Computed values

SevenNet-l3i5 (machine-learned potential) predicts that Lu2TaNbO8 (C2) has a shear modulus (Hill average) of 64.93 GPa, a Young's modulus (Hill average) of 170.7 GPa, a Poisson's ratio (Hill average) of 0.314, a longitudinal speed of sound in a polycrystal of 5.273 km/s, a transverse speed of sound in a polycrystal of 2.744 km/s and an elastic Debye temperature of 398.6 K.

PBEsol gives manganite (HMnO2) a volume of 8.1 Å³ per atom. Experiment gives it a volume of 8.45 Å³/atom (diffraction).

MACE-MPA-0 (machine-learned potential) gives InAlN2 (P3m1) a lowest optical phonon at the zone centre (negative if imaginary) of 139.9 cm⁻¹.

PET-OMat-S (machine-learned potential) predicts that NbNiCuAl (P4mm) has a lowest optical phonon at the zone centre (negative if imaginary) of 149.1 cm⁻¹.